[DFT-r2SCAN] HfAlC2 (P4/mmm): cell parameter a = 3.201 Å, cell length c = 4.457 Å, density = 8.347 g cm⁻³, mean NN distance = 2.228 Å, shortest C nearest-neighbour distance = 2.228 Å, longest C bond length in the first coordination shell = 2.263 Å
[DFT-r2SCAN] Ba₂Sr₂Cu (P4/mmm, no. 123): cell parameter a = 6.271 Å, cell length c = 6.407 Å, density = 3.384 g cm⁻³, mean NN distance = 3.409 Å
[DFT-r2SCAN] ordered Cs₀.₅K₀.₅CaP (P4mm, no. 99): cell parameter a = 5.059 Å, cell length c = 7.823 Å, density = 2.605 g cm⁻³, mean NN distance = 3.086 Å
[DFT-r2SCAN] LaInSi₂ (P3̄m1, no. 164): cell parameter a = 4.317 Å, cell length c = 11.78 Å, density = 5.412 g cm⁻³, mean NN distance = 2.728 Å, shortest Si nearest-neighbour distance = 2.497 Å, longest Si bond length in the first coordination shell = 3.188 Å
[r2SCAN+D3(BJ)] SnPt₂Se₆ (R3̄, no. 148): cell parameter a = 6.483 Å, cell length c = 17.27 Å, density = 7.787 g cm⁻³, mean NN distance = 2.533 Å, mean Pt–neighbor distance (6 nearest neighbors) = 2.515 Å
[HSE06+D3] alpha-As₂Te₃ (C2/m, no. 12): cell parameter a = 14.47 Å, unit-cell parameter b = 3.993 Å, cell length c = 9.924 Å, density = 6.199 g cm⁻³, mean NN distance = 2.681 Å, conventional-cell β = 95.33 degrees [lab value: a = 14.4 Å (300 K, on the paper's own axes), density 6.25 g/cm³ (monoclinic)]
[DFT-r2SCAN] Bi2O2Se (I4/mmm): cell parameter a = 3.896 Å, cell length c = 12.29 Å, density = 9.416 g cm⁻³, mean NN distance = 2.516 Å, shortest Se nearest-neighbour distance = 3.296 Å, longest Se bond length in the first coordination shell = 3.896 Å [lab value: a = 3.88, c = 12.16 Å (tetragonal layered)]
[DFT-PBEsol] SnZnSeTe (Pm): cell parameter a = 4.265 Å, unit-cell parameter b = 4.192 Å, cell length c = 6.348 Å, density = 5.775 g cm⁻³, mean NN distance = 2.554 Å, conventional-cell β = 98.18 degrees
[DFT-HSE06] Pb₂CdS₃ (Cmcm, no. 63): cell parameter a = 5.890 Å, unit-cell parameter b = 17.10 Å, cell length c = 5.883 Å, density = 6.982 g cm⁻³, mean NN distance = 2.706 Å
[DFT-r2SCAN] delafossite YCuO₂ (R3̄m, no. 166), (112̄0) biaxial strain, ε = +2%: cell parameter a = 3.572 Å, cell length c = 17.34 Å, density = 4.884 g cm⁻³, mean NN distance = 1.948 Å, shortest Y nearest-neighbour distance = 2.291 Å, longest Y bond length in the first coordination shell = 2.322 Å [lab value: unstrained YCuO2 (delafossite, R-3m): a = 3.533, c = 17.136 Å]
[DFT-r2SCAN] CuGaCl₄ (I4̄, no. 82), (001) biaxial strain, ε = -2%: cell parameter a = 5.350 Å, cell length c = 10.32 Å, density = 3.092 g cm⁻³, mean NN distance = 2.216 Å, shortest Ga nearest-neighbour distance = 2.197 Å, longest Ga bond length in the first coordination shell = 2.197 Å
[DFT-r2SCAN] MoPd₃ (R3̄m, no. 166): cell parameter a = 2.765 Å, cell length c = 27.17 Å, density = 11.50 g cm⁻³, mean NN distance = 2.738 Å, shortest Pd nearest-neighbour distance = 2.729 Å, longest Pd bond length in the first coordination shell = 2.812 Å
[DFT-r2SCAN] BeZnTe2 (P-4m2), -1.6% uniaxial strain along [110]: cell parameter a = 4.130 Å, cell length c = 5.957 Å, density = 5.387 g cm⁻³, mean NN distance = 2.513 Å, shortest Te nearest-neighbour distance = 2.477 Å, longest Te bond length in the first coordination shell = 2.619 Å
[DFT-r2SCAN] ZnGa₂O₄ (Imma, no. 74): cell parameter a = 5.811 Å, unit-cell parameter b = 5.934 Å, cell length c = 8.328 Å, density = 6.218 g cm⁻³, mean NN distance = 1.912 Å [lab value: ZnGa2O4 (Fd-3m): density 6.1544 g/cm³]
[DFT-HSE06] Ba₄Ge₃O₁₀ (I4/mmm, no. 139), +1.5% [110] uniaxial strain: cell parameter a = 3.964 Å, cell length c = 28.52 Å, density = 6.875 g cm⁻³, mean NN distance = 2.119 Å, shortest O nearest-neighbour distance = 1.856 Å, longest O bond length in the first coordination shell = 1.982 Å
[DFT-r2SCAN] ordered Mg₀.₅Zn₀.₅S (P3m1, no. 156): cell parameter a = 3.910 Å, cell length c = 6.383 Å, density = 3.022 g cm⁻³, mean NN distance = 2.365 Å, shortest S nearest-neighbour distance = 2.336 Å, longest S bond length in the first coordination shell = 2.461 Å